Simulation summary

crystal & symmetry & case & method & remark & result & expt. \\
\hline
ordered Cd$_{0.6}$Hg$_{0.4}$Te & R3m, #160 & +2% biaxial strain in the (100) plane & AM05 & - & ΔE vs. the undeformed cell 5.352 meV per atom; avg. in-plane stress (+ = tension) 1.267 GPa & - \\
HAsO$_3$ & R$\bar{3}$, #148 & - & PBE+D3 & - & average volume per atom 9 Å³ per atom & - \\
BC2N & P2221 & - & PET-MAD-S 1.6 (machine-learned potential) & - & average volume per atom 6 Å³ per atom & - \\
Al$_2$PdAu & Fm$\bar{3}$m, #225 & on the lattice of Li2PdAu & r2SCAN+rVV10 & - & compression modulus 266 GPa & - \\
Na$_3$Ag$_2$ & P4/mmm, #123 & at 2 GPa & DFT (PBEsol) & - & density of electronic states g(E) within roughly 0.2 eV on either side of the Fermi level 0.272 states/eV per atom & - \\
Sr$_2$HfZrO$_6$ & Pmm2, #25 & - & SevenNet-0 (machine-learned potential) & - & average volume per atom 15 Å³ per atom & - \\
ordered GeS₀.₂₅Se₀.₂₅Te₀.₅ & - & 2D sheet, +3.2% in-plane biaxial strain & DFT (PBE) & - & calculated band gap 0.8 eV & - \\
V6SbN2 & P312 & - & DFT-LDA & - & volumetric mass density 6.612 g/cm³; average nearest-neighbor distance ⟨d$_{NN}$⟩ 2.045 Å; a-axis lattice constant 5.441 Å; cell length c 4.461 Å; mean Sb-site bond distance (CN = 6) 2.516 Å & - \\
ordered MnTe$_{0.5}$Se$_{0.5}$ & P3m1, #156 & spins ferromagnetic & DFT (PBEsol) & - & a-axis lattice constant 4.256 Å; cell length c 13.92 Å; volumetric mass density 4.814 g/cm³; average nearest-neighbor distance ⟨d$_{NN}$⟩ 2.579 Å & - \\
Tl$_2$As$_2$TiS$_6$ & P$\bar{3}$, #147 & - & optB88-vdW & - & m$_h$* (harmonic average over directions) 0.533 mₑ & - \\
VC & P-6m2 & - & PET-OMat-S (machine-learned potential) & - & formation energy per atom -0.2 eV/atom & VC (NaCl type, Fm-3m): formation enthalpy -101.7 kJ/mol (298 K) \\
SiO2 & Ima2 & - & rigid-ion Morse (force field) & doubtful: it relaxed to a cell whose proportions differ from the given one's by over 8% & average volume per atom 19 Å³ per atom & SiO2 (P3121): volume 12.62 Å³/atom (diffraction) \\
CoAg$_3$ & Pmm2, #25 & +1.5% uniaxial strain along [100] & DFT (PBEsol) & - & density of electronic states g(E) within roughly 0.2 eV on either side of the Fermi level 1.016 states/eV per atom; spin polarisation of the electronic states near the Fermi level -73.75 %; largest atomic spin magnetic moment 1.724 μB; ΔE vs. the undeformed cell 1.586 meV per atom; uniaxial normal stress (compression negative) 2.140 GPa & - \\
InAlO3 & R32 & - & DFT (PBE) & doubtful & m$_h$* (harmonic average over directions) 1.669 mₑ & - \\
monoclinic ordered W₀.₅Mo₀.₅PAs & Cm, #8 & -1% (100) biaxial strain & PET-OMAD-S (machine-learned potential) & - & average volume per atom 15 Å³ per atom & - \\
ordered Bi$_2$S$_{1.5}$Te$_{1.5}$ & - & nanosheet, +1.6% biaxial strain in its plane & HSE06 hybrid DFT & - & ionisation energy 6.0 eV & - \\
BaSrZr$_2$O$_6$ & Pmm2, #25 & +1.5% biaxial strain in the (001) plane & MACE-MPA-0 (machine-learned potential) & - & ΔE vs. the undeformed cell 6.346 meV per atom; avg. in-plane stress (+ = tension) 4.365 GPa & - \\
ordered GeS$_{0.25}$Se$_{0.75}$ & Pm, #6 & -1.5% uniaxial strain along [010] & rev-vdW-DF2 & - & calculated smallest valence-to-conduction band gap at the same k-point 0.911 eV & - \\
Mg$_2$ZrTiO$_6$ & P4mm, #99 & - & DFT (PBEsol) & - & average volume per atom 13 Å³ per atom & - \\
NaV$_3$O$_8$ & P2$_1$/m, #11 & - & r2SCAN meta-GGA & - & largest atomic spin magnetic moment 0.000 μB & - \\
Rb$_2$PtF$_6$ & P$\bar{3}$m1, #164 & +0.75% shear strain between [11-20] and [1-100] & r2SCAN meta-GGA & - & ΔE vs. the undeformed cell 0.051 meV per atom; shear stress component 0.131 GPa & - \\
CuInGaO$_4$ & Imma, #74 & - & MACE-MPA-0 (machine-learned potential) & - & lowest zone-center optical phonon frequency (negative if imaginary) 65.09 1/cm & - \\
Hg$_2$NBr & R3m, #160 & - & PBE+D4 & - & formation energy per atom 0.4 eV/atom & Hg2NBr (phase not stated): formation enthalpy 15 kcal/mol \\
Ba$_2$SrTi$_3$O$_9$ & P3m1, #156 & - & MACE-MPA-0 (machine-learned potential) & without LO-TO splitting & highest-frequency Γ mode without LO–TO splitting 782 1/cm & - \\
NbHf2MoC4 & Cmm2 & on the lattice of NbW2MoC4 & DFT-LDA & - & density of electronic states g(E) within roughly 0.2 eV on either side of the Fermi level 0.600 states/eV per atom & - \\
CuSnO2 & P4mm & -1.2% biaxial strain in the (001) plane & rev-vdW-DF2 & doubtful & density of electronic states g(E) within roughly 0.2 eV on either side of the Fermi level 0.249 states/eV per atom & - \\
ordered Si$_{2.5}$Ge$_{0.5}$C$_2$ & R3m, #160 & - & PET-MAD-S 1.6 (machine-learned potential) & without LO-TO splitting & highest-frequency Γ mode without LO–TO splitting 884 1/cm & - \\
CdI2-type MgBr2 & P-3m1 & +1% biaxial strain in the (0001) plane & PBE+D3(BJ) & - & lowest zone-center optical phonon frequency (negative if imaginary) 93.61 1/cm; ⟨ε$_∞$⟩ 3.411 & - \\
ordered Ge$_{0.2}$Si$_{0.8}$C & P3m1, #156 & - & PET-OMat-S (machine-learned potential) & - & formation energy per atom -0.1 eV/atom & - \\
YLuO$_3$ & P3m1, #156 & - & MACE-MPA-0 (machine-learned potential) & - & Hill-averaged shear modulus G$_H$ 49.00 GPa; isotropic Young's modulus in the Voigt–Reuss–Hill (VRH) scheme 133.0 GPa; c$_{11}$ 263.8 GPa; c$_{12}$ 148.3 GPa; c$_{13}$ 104.1 GPa; c$_{33}$ 191.8 GPa & - \\
zinc-blende Si$_{0.5}$Sn$_{0.5}$ & - & - & DFT (PBE) & - & relative energy vs. the P$\bar{3}$m1 polymorph -102.6 meV per atom & - \\
ZnSiN$_2$ & R3m, #160 & +1.5% biaxial strain in the (0001) plane & DFT (PBE) & - & strain perpendicular to the (0001) plane -0.698 % & - \\